First-principles data

Zn3IrHf4 (space group No. 47), neutral hafnium vacancy defect (Vac_Hf) (next to 6 Hf, 4 Ir and 4 Zn), 32-atom cell by DFT (PBEsol) → mean density of states in a window of roughly ±0.4 eV centred on EF 0.546 states/eV per atom
manganese metatitanate(100) slab (space group No. 62), 10.6 Å film by r2SCAN meta-GGA (remark: not the ground state) → average nearest-neighbor distance 1.919 Å, film thickness measured between the outermost atomic centers 9.948 Å, minimum interatomic distance 1.799 Å
AlMoSb(100) slab (space group No. 107), 8.6 Å film by HSEsol (remark: doubtful: it includes the strain energy of another functional's geometry) → E_surf 2.36 J/m^2
CdMg2Te3(010) slab (space group No. 9), 20.5 Å film by r2SCAN+D3(BJ)-ATM → calculated min. direct gap 2.549 eV
Al4AuPtBa2(010) slab (space group No. 38), 6.4 Å film by HSE06 hybrid DFT (remark: doubtful: it includes the strain energy of another functional's geometry) → E_surf 0.98 J/m^2
L12 Co3Ta (space group No. 221), beryllium at the cobalt position (Be_Co), 8.33% Be by HSE03 → mean density of states in a window of roughly ±0.4 eV centred on EF 0.439 states/eV per atom
MnAl (space group Pm-3m) by mBEEF → mean density of states in a window of roughly ±0.2 eV centred on EF 0.513 states/eV per atom, average Fermi velocity 5.127 10⁵ m/s, degree of spin polarisation around EF -46.91 %, largest on-site spin moment 3.407 μ_B [experiment: MnAl (τ, P4/mmm): ordered moment 1.94 μB (for Mn)]
Al3BP3Sb (space group Amm2) by r2SCAN meta-GGA → a-axis length 3.830 Å, b 7.647 Å, c-axis lattice parameter 10.95 Å
tin(IV) oxide(100) slab (space group No. 62), 9.2 Å film by HSE06 hybrid DFT → E_surf 0.88 J/m^2
monoclinic Cu2SiS3(010) slab (space group No. 9), 5.5 Å film by MACE-MPA-0 (machine-learned potential) → E_surf 0.34 J/m^2
Zn2SrF6(11-20) slab (space group No. 162), 10.6 Å film by HSE06 hybrid DFT → VBM depth below vacuum 9.35 eV
Zr5Ru (space group C2/m), (100) surface, 15.4 Å film by optB88-vdW → workfunction 2.97 eV
Dy3PdIn5 (space group P-62m) by DFT (PBEsol) → cell volume per atom 23.8 Å^3/atom
NiAs-type ScTe (space group P63/mmc), Hf substituting for Sc, 1 in 24 by r2SCAN meta-GGA → substitution energy E_sub 1.79 eV
MgIrP (space group P21/c), Pt substituting for Ir, 25% Pt by r2SCAN meta-GGA → mean density of states in a window of roughly ±0.4 eV centred on EF 0.233 states/eV per atom
PtPd15Ge8Si8 (space group No. 107) by optB88-vdW → mean density of states in a window of roughly ±0.4 eV centred on EF 0.268 states/eV per atom
Ta5VCrGa (space group Pmm2) by r2SCAN meta-GGA (remark: doubtful) → formation energy from the elements -0.05 eV atom⁻¹
GaNb6Ti (space group No. 38), tantalum at the titanium position (Ta_Ti), 1 in 4 by r2SCAN meta-GGA → mean density of states in a window of roughly ±0.4 eV centred on EF 0.981 states/eV per atom
La2RuSi (space group R3m) by r2SCAN meta-GGA → a-axis length 4.215 Å, c-axis lattice parameter 23.34 Å
Sn3Au2Pt (space group No. 167) by SOGGA → mean density of states in a window of roughly ±0.4 eV centred on EF 0.380 states/eV per atom
GaRh2Ir4Mo (space group No. 123) by r2SCAN meta-GGA → bulk modulus K 308 GPa
Ga2ZnPdSc4(11-20) slab (space group No. 166), 9.3 Å film by HSE06 hybrid DFT → calculated energy band gap 0.00 eV
Cu4BaSe3 (space group No. 63), neutral selenium vacancy defect (Vac_Se) (3-fold site), 32-atom cell, from the pure elements by TM (remark: doubtful: it includes the strain energy of another functional's geometry) → defect formation energy 2.69 eV
ordered W0.5Mo0.5Te2 (space group No. 31) by optB88-vdW → mean density of states in a window of roughly ±0.4 eV centred on EF 0.299 states/eV per atom
WMnFeAl (space group F-43m), (110) surface, 4.1 Å film by SOGGA → calculated energy band gap 0.00 eV
VTi3C2N2 (space group No. 8) by WC → mean density of states in a window of roughly ±0.2 eV centred on EF 0.422 states/eV per atom
La2Pt3Zn2 (space group P21/m), neutral La interstitial, 28-atom cell, from the pure elements by AM05 (remark: doubtful: it includes the strain energy of another functional's geometry) → defect formation energy 2.99 eV
Nb2Mo (space group I4/mmm), (100) surface, 8.0 Å film by SG4 → E_surf 3.16 J/m^2
M-type lutetium orthotantalate (space group No. 15), gold at the tantalum position (Au_Ta), 1 in 4 by optB88-vdW (remark: doubtful: it includes the strain energy of another functional's geometry) → substitution energy E_sub 12.94 eV
AgPd5(110) slab (space group No. 123), 11.7 Å film by r2SCAN meta-GGA (remark: doubtful) → mean density of states in a window of roughly ±0.2 eV centred on EF 1.524 states/eV per atom
dialuminum triselenide (space group No. 8) by PET-MAD-S 1.6 (machine-learned potential) → cell volume per atom 25.3 Å^3/atom [experiment: Al2Se3 (Cc): volume 24.63 Å³/atom (diffraction)]
titanium(II) selenide (space group No. 187), tellurium at the selenium position (Te_Se), 1 in 18 by GFN1-xTB (tight binding) → mean density of states in a window of roughly ±0.4 eV centred on EF 3.232 states/eV per atom